| crystal | space group | case | functional | remark | result | experiment |
|---|---|---|---|---|---|---|
| rutile stannic oxide | P4$_{2}$/mnm | +2.25% biaxial strain in the (001) plane | GGA-PBE | - | electron effective mass 0.16 m_e | unstrained SnO2 (P42/mnm): electron mass = 0.3 m_e (density-of-states) |
| CdAg | Pm-3m | - | GGA-PBE | - | volume 19.4 Å³/atom | volume = 18.46 Å³/atom (diffraction) |
| zinc-blende ZnS | - | -1.5% uniaxial strain along [111] | GGA-PBEsol | doubtful | mean transverse strain 0.413 % | - |
| stishovite (silicon dioxide) | - | -3.6% uniaxial strain along [110] | GGA-PBEsol | - | electron effective mass 0.45 m_e | SiO2 (amorphous): electron mass = 0.5 m_e (film, tunnelling effective mass, thermally grown thin oxide, Fowler-Nordheim tunnelling) |
| TlBiTe2 | R-3m | - | GGA-PBEsol | - | volume 33.8 Å³/atom | - |
| Hf2Ni | I4/mcm | - | GGA-PBEsol | - | resistivity from phonons at 300 K (in the basal plane) 124.1 μΩ cm; resistivity from phonons at 300 K (along c) 98.69 μΩ cm; electron-phonon coupling constant λ 0.584; electrons' mean free path at 300 K 2.179 nm | - |
| hexagonal lanthanum(III) chloride | - | - | GGA-PBEsol | - | elastic constant C33 73.75 GPa; elastic constant C44 26.56 GPa; Poisson's ratio (Hill average) 0.277; longitudinal speed of sound in a polycrystal 3.948 km/s; transverse speed of sound in a polycrystal 2.191 km/s; elastic Debye temperature 246.1 K | Debye temperature = 118.7 K (calorimetric, from heat capacity at low temperature) |
| lime (calcia) | - | at 16 GPa | DFT-LDA | - | elastic constant C44 80.22 GPa; Poisson's ratio (Hill average) 0.270; longitudinal speed of sound in a polycrystal 9.307 km/s; transverse speed of sound in a polycrystal 5.227 km/s; elastic Debye temperature 760.2 K | CaO (NaCl type, Fm-3m) at ambient pressure: C44 = 81 GPa (single crystal, 298 K); CaO (rock salt, Fm-3m) at ambient pressure: Poisson's ratio = 0.218 (single crystal, 298 K, Hill average from single-crystal constants, ultrasonic pulse), longitudinal speed of sound = 8.211 km/s (298 K, Hill average of single-crystal constants, pulse ultrasonics), transverse speed of sound = 4.92 km/s (298 K, Hill average of single-crystal constants, ultrasonic pulse), Debye temperature = 674.4 K (single crystal, 298 K, from elastic constants, Hill average from single-crystal constants) |
| layered alpha-lithium metaaluminate | - | - | GGA-PBE | without LO-TO splitting | highest zone-center phonon 706 cm-1 | - |
| Heusler LiPd$_{2}$Ge | - | -3% uniaxial strain along [001], other dimensions held | GGA-PBE | - | density of states within about 0.2 eV of the Fermi level 0.461 states/eV per atom; mean Fermi velocity 6.875 10⁵ m/s; energy relative to the unstrained cell 5.387 meV/atom; uniaxial stress, positive in tension -4.116 GPa | - |
| delta-TiH2 | Fm-3m | - | GGA-PBEsol | doubtful: the cell is unstable against strain in DFT | elastic constant C11 127.4 GPa; elastic constant C12 163.4 GPa; elastic constant C44 -14.98 GPa | - |
| L21 TiCu$_{2}$In | - | - | PET-OMAD-S (machine-learned potential) | - | volume 14.6 Å³/atom | volume = 15.05 Å³/atom (diffraction) |
| ordered ZnS$_{0.5}$Te$_{0.5}$ | P-4m2 | - | GGA-PBEsol | - | bulk modulus 62 GPa | - |
| Ta$_{2}$TiCN$_{2}$ | P-6m2 | - | PET-MAD-S 1.6 (machine-learned potential) | - | elastic constant C44 120.7 GPa; Poisson's ratio (Hill average) 0.231; longitudinal speed of sound in a polycrystal 6.372 km/s; transverse speed of sound in a polycrystal 3.768 km/s; elastic Debye temperature 565.7 K | - |
| shandite-type Ni$_{3}$Sn$_{2}$S$_{2}$ | R-3m | +2.4% uniaxial strain along [0001], other dimensions held | r²SCAN | - | density of states within about 0.2 eV of the Fermi level 0.475 states/eV per atom; energy relative to the unstrained cell 4.814 meV/atom; uniaxial stress, positive in tension 3.712 GPa | - |
| ZrGeSb | P4/nmm | on the lattice of TiGeSb | GGA-PBEsol | - | density of states within about 0.2 eV of the Fermi level 0.290 states/eV per atom; Drude plasma energy (mean over directions) 4.689 eV; Drude plasma energy (in the basal plane) 5.462 eV; Drude plasma energy (along c) 2.507 eV; resistivity times mean free path, ρλ (mean over directions) 17.07 10⁻¹⁶ Ω m²; resistivity times mean free path, ρλ (in the basal plane) 12.59 10⁻¹⁶ Ω m² | - |
| Heusler ScCu$_{2}$Ga | Fm-3m | - | PET-OMAD-S (machine-learned potential) | - | longitudinal speed of sound in a polycrystal 4.688 km/s; transverse speed of sound in a polycrystal 2.232 km/s; elastic Debye temperature 308.8 K | - |
| rhombohedral Al4C3 | R-3m | -2.4% biaxial strain in the (0001) plane | PET-OMat-S (machine-learned potential) | - | volume 11.2 Å³/atom | unstrained Al4C3 (R-3m): volume = 11.42 Å³/atom (diffraction) |
| B$_{2}$NP | Pmc2$_{1}$ | - | PET-OMat-S (machine-learned potential) | - | lowest optical phonon at the zone centre (negative if imaginary) 247.8 cm⁻¹ | - |
| CaCd | Pm-3m | on the lattice of SrCd | GGA-PBEsol | - | mean distance to the nearest neighbour 3.444 Å; mean distance from the Ca site to its 8 nearest neighbours 3.444 Å | - |
| wurtzite GaN | P63mc | +1.6% biaxial strain in the (11-20) plane | HSE06@PBE | - | theoretical band gap 2.89 eV | unstrained GaN (2H, P63mc): band gap = 3.39 eV (direct) |
| yttrium disilicide | R-3m | - | PET-OMAD-S (machine-learned potential) | - | formation energy -0.61 eV/atom | - |
| lithium borocarbide | P6$_{3}$/mmc | - | GLLB-SC | - | theoretical smallest direct gap 2.430 eV | - |
| MgAgAs-type LuNiSb | - | - | PET-OMat-S (machine-learned potential) | - | formation energy -0.88 eV/atom | - |